Compound	Space group	System	Method	Remark	Result	experimental value
KInF4	I4/mcm	-	PBEsol+D3(BJ)	-	calculated Eg^dir 3.334 eV	-
Ga6AsN5	P31m	ε_biax = +1.6% in the (0001) plane	HSE06@PBE	-	calculated Eg^dir 1.662 eV	-
SnZnTe2	R-3m	at 4 GPa	PW91	-	density of states within about 0.2 eV of the Fermi energy 0.320 states/eV per atom; avg. Fermi velocity vF 8.653 10⁵ m/s	-
HfSnO4	Pmma	-4.5% biaxial strain in the (100) plane	DFT (LDA)	-	calculated Eg^dir 3.388 eV	-
Ni3Ta	I4/mmm	cell parameters taken from Ni3Fe	DFT (PBEsol)	-	mean NN distance 2.464 angstrom; average distance from the Ta site to its 12 nearest neighbors 2.465 angstrom	-
SrCaSTe	R3m	[0001] axis strained uniaxially by -1%	HSE06@PBE	-	calculated Eg^dir 3.251 eV	-
Cd3SSeTe	P1	ordered Cm structure with 71% unlike-atom pairs	PET-OMAD-S+D3(BJ) (machine-learned potential)	-	atomic volume 27.8 Å3/atom	-
SrPbSiGeO6	Pmmm	-	HSE06+D3(BJ)	-	calculated band-gap energy 1.83 eV	-
zinc-blende GaSb	-	-	DFT (r2SCAN)	-	unit cell dimension a 6.134 angstrom; volumetric mass density 5.512 g cm⁻³; mean NN distance 2.656 angstrom	a = 6.095 Å (zincblende, 77 K), density = 5.61 g/cm³ (cubic)
HfNb4C5	R-3m	-	MACE-MPA-0 (machine-learned potential)	-	K0 320 GPa	-
Cu3Co	Fm-3m	-	WC	not the ground state	total magnetic moment per atom 0.36 μB/atom	-
Cd4Se3S	Pm-3m	(001)-plane biaxial strain: +2%, cell clamped out of plane	WC	doubtful	density of states within about 0.2 eV of the Fermi energy 0.159 states/eV per atom	-
SnSi5C2Ge4	Cm	[100] axis strained uniaxially by +0.8%	SCAN	-	calculated band-gap energy 0.00 eV	-
NiI2	R-3m	at a pressure of 3 GPa	rev-vdW-DF2	-	density of states within about 0.2 eV of the Fermi energy 0.819 states/eV per atom; avg. Fermi velocity vF 2.647 10⁵ m/s; electron spin polarization in an energy window around EF 5.98 %; maximum local spin moment 1.015 μ_B	NiI2 (R-3m) at ambient pressure: ordered moment = 1.6 μB (for Ni, 4.2 K, neutron diffraction)
MoO3-II	P21/m	-	PET-MAD-S 1.6 (machine-learned potential)	doubtful: it includes the strain energy of another functional's geometry	ΔE relative to Pnma -1.16 meV per atom	-
AlGaO3	R3c	ε_biax = +3.6% in the (0001) plane	DFT (PBE)	-	atomic volume 10.0 Å3/atom	-
CdHgTe2	P3m1	ε_biax = -1% in the (0001) plane	DFT (PBEsol)	-	unit cell dimension a 4.539 angstrom; c lattice constant 7.576 angstrom; volumetric mass density 6.979 g cm⁻³; mean NN distance 2.798 angstrom; shortest bond length from Hg to its first coordination sphere 2.804 angstrom; maximum distance from Hg to its first-shell neighbors 2.814 angstrom	-
Pd2Pt3Ni3	Pmmm	cell parameters taken from Fe2Pt3Ni3	DFT (PBE)	-	total magnetic moment per atom 0.37 μB/atom	-
BaPbSn2O6	Amm2	-	rev-vdW-DF2	-	atomic volume 14.2 Å3/atom	-
4H-ZnS	P63mc	-	HSE06@PBE	-	calculated Eg^dir 3.174 eV	band gap = 3.85 eV (4H)
YSc2N3	P-3m1	ε_biax = +1% in the (10-10) plane	DFT (PBEsol)	-	density of states within about 0.2 eV of the Fermi energy 0.028 states/eV per atom; strain energy Es 3.146 meV per atom; average of the two in-plane principal stresses (tension taken as positive) 4.237 GPa	-
rock-salt TiC	Fm-3m	at a pressure of 5 GPa	PET-MAD-S 1.6 (machine-learned potential)	-	atomic volume 10.1 Å3/atom	TiC (Fm-3m) at ambient pressure: volume = 10.13 Å³/atom (diffraction)
BaPbHf2O6	P4/mmm	-	DFT (r2SCAN)	-	atomic volume 14.2 Å3/atom	-
AlB3P4	Pmm2	-	HSEsol	-	calculated band-gap energy 0.55 eV	-